Simulation summary

According to r2SCAN, Cr5P6V5 (Amm2) has an atomic volume of 12.0 Å3/atom.

At the r2SCAN level, GeNi2Sr2 (C2/c) shows a bandwidth of hyperbolic dispersion of 0.00 eV and an avg. Im ε_inter for λ from 800 to 2500 nm of 27.

At the HSE06 level, BiO9Pa2Rb3 (P-3m1) shows a calculated electronic band gap of 3.12 eV.

According to r2SCAN, Ca2Ge3Pt4Sc (P-4m2) has a wavelength at the reflectance minimum of 630 nm and a reflectivity at the dip wavelength of 39 %.

At the r2SCAN level, Mg7Bi (P-6m2) shows a Fermi-level DOS including spin-orbit effects of 0.38 per eV per atom.

According to r2SCAN, K2O4TbTm (P2/m) has an energy spacing of the two uppermost valence bands of 0.00 eV.

At the GW (G0W0@r2SCAN) level, o-PSi shows a calculated electronic band gap of 2.09 eV. When it is measured, the band gap is 1.71 eV.

According to r2SCAN+U, CoF4Fr (P-1) has an atomic volume of 18.6 Å3/atom.

At the r2SCAN+rVV10 shifted to the HSE06 gap level, GeHfSe6 (C2/m) shows a static refractive index n(0) of 3.77, an ε_∞ of 14.2, a n at 589 nm of 3.90, a Δn (long-wavelength limit) of 1.323, a Δn at 589 nm of 1.243 and an absorption threshold for vertical transitions at α = 1 μm⁻¹ of 0.79 eV.

According to r2SCAN+rVV10, RbBBr4 (Cmcm) has an atomic volume of 32.9 Å3/atom.

According to r2SCAN, Al6ScTi (P4/mmm) has a reflectivity (450 nm) of 55 %, a reflectivity (550 nm) of 57 %, a reflectivity (633 nm) of 53 % and a reflectivity (650 nm) of 52 %.

At the r2SCAN level, monoclinic GdKO8W2 shows a density of states effective mass for electrons of 8.0 m₀, a 300 K effective density of conduction-band states N_C of 5.7e+20 cm^-3, a CB1–CB2 separation within the CBM spin channel of 0.18 eV, an energy separation to the opposite-spin conduction band minimum of 0.00 eV, a hole effective mass of 4.0 m₀ and a m*_DOS,h of 5.9 m₀.

At the r2SCAN level, Ba2NiPPt6 (R-3m) shows a NN Pt–P separation of 2.35 Å, a NN Ni–Pt separation of 2.54 Å and a NN Ba–Pt separation of 3.37 Å.

According to r2SCAN, Ga8Mg2Rh (P4/mmm) has a Bader volume averaged over Mg sites of 6.1 Å3, a Bader volume averaged over Rh sites of 19.6 Å3 and a Bader volume averaged over Ga sites of 19.8 Å3.

According to HSE06, Na6P4S16Sr3 (R3m) has a calculated minimum direct band gap of 3.47 eV and a calculated band gap with SOC of 3.47 eV.

At the r2SCAN level, B4Ni2V (Immm) shows a number of electrons in occupied 3d states per V atom of 3.9, an occupied V 3d band center relative to the Fermi level of -3.38 eV, a number of electrons in occupied 3d states per Ni atom of 8.7, an occupied Ni 3d band center relative to the Fermi level of -3.07 eV, a number of electrons in occupied 2p states per B atom of 2.7 and an occupied B 2p band center relative to the Fermi level of -6.06 eV.